Calculated properties

Crystal & Symmetry & System & Functional & Remark & Result & experiment \\
\hline
NbTi$_{2}$W$_{3}$N$_{6}$ & P3m1, no. 156 & - & PET-OMAD-S (machine-learned potential) & - & average volume per atom 9.9 Å^3/atom & - \\
TaNbC$_{2}$ & P$\bar{6}$m2, no. 187 & - & PBE & - & average volume per atom 13.2 Å^3/atom & - \\
NaLiCu$_{2}$Se$_{2}$ & P4mm, no. 99 & - & MACE-MPA-0 (machine-learned potential) & - & average volume per atom 18.4 Å^3/atom & - \\
LiFeO$_{2}$ & I4$_{1}$/amd, no. 141 & - & PET-OMat-S (machine-learned potential) & doubtful & average volume per atom 9.4 Å^3/atom & - \\
SbNbAs2I2 & Imm2 & - & r2SCAN & - & calculated band gap 0.00 eV & - \\
ZrPtS$_{2}$Se$_{2}$ & - & free-standing 2D crystal, isotropic in-plane strain of +3.2% & r2SCAN & - & calculated band gap 0.97 eV & - \\
Pb3FeN3 & P63/m & - & PBEsol & - & ρ 9.306 g/cm^3; average nearest-neighbor distance 2.071 angstrom; cell parameter a 7.579 angstrom; c 5.161 angstrom; mean bond length between the Pb site and its 6 nearest neighbours 2.734 angstrom & - \\
ThGeO$_{4}$ & I4$_{1}$/a, no. 88 & (001) biaxial strain, ε = +1.5% & LDA & - & average volume per atom 12.7 Å^3/atom & unstrained ThGeO4 (I41/amd): volume = 14.24 Å³/atom (diffraction) \\